## cubic LiSr₂TcH₆ (Fm3̄m)
r²SCAN+rVV10 results
net moment: 0.00 μB/atom

## hexagonal La₃CuGeO₇ (P6₃)
DFT-r2SCAN results
energy of formation: -2.88 eV/atom

## hexagonal HfBe₅ (P6/mmm)
phonons alone in r²SCAN, at 300 K results
mean free path of electrons at 300 K in r2SCAN: 9.9 nm

## hexagonal NaCdP (P6₃/mmc)
r²SCAN+rVV10 results
energy of formation: -0.38 eV/atom

## tetragonal Lu₂Ni₄SiP₃ (P4mm)
DFT-r2SCAN results
width of the hyperbolic range of photon energy: 0.00 eV
chroma C*: 5
lightness L*: 71
redness a*: 5
yellowness b*: 2
least plasma energy over polarisations: 4.23 eV

## antiperovskite Mn₃SnN (Pm3̄m)
DFT-r2SCAN results
root-mean-square Fermi velocity: 3.65 10⁵ m/s
excess of the majority spin's squared plasma frequency over the minority's: 0.0 eV²

## Ti20Al12N13 (P3m1)
DFT-r2SCAN results
lowest optical vibration at Γ: 24 cm⁻¹
highest vibration at Γ, without the longitudinal shift: 887 cm⁻¹

## tetragonal PaRe₂ (I4₁/amd)
PET-OMat results
rise of pressure for each kelvin at fixed volume and 300 K by a learned potential: 2.34 MPa/K

## CsSCN (Pnma)
DFT-r2SCAN results
volume: 26.7 Å³/atom
experimental value: volume 26.31 Å³/atom (diffraction)

## orthorhombic LiZnAl (Imma), wavelength: 200, thickness: 10
DFT-r2SCAN results
least plasma energy over polarisations: 5.18 eV
ratio of the second-greatest to the greatest of the three principal plasma energies: 0.98
reflectance at 200 nm: 67 %
plasmonic quality −ε1/ε2 at 200 nm: 1.83
lightness L*: 90
redness a*: -2

## cubic Li₂PdAl (F4̄3m)
PBEsol with the coupling to phonons results
Sommerfeld coefficient γ: 4.68 mJ/(mol K²)

## cubic HfTiRu₂ (Fm3̄m)
phonons alone in PBEsol, at 300 K results
mean free path of electrons at 300 K: 43.8 nm

## TlBa2CuO4 (P4/mmm)
DFT-r2SCAN results
net moment: 0.00 μB/atom

## rhombohedral MgSnS₃ (R3̄)
r²SCAN+rVV10 results
net moment: 0.00 μB/atom

## rhombohedral SrRuZnH₆ (R3m)
DFT-r2SCAN results
energy of formation: -0.34 eV/atom

## NaGeNbO5 (P21/c)
r²SCAN+rVV10 results
net moment: 0.00 μB/atom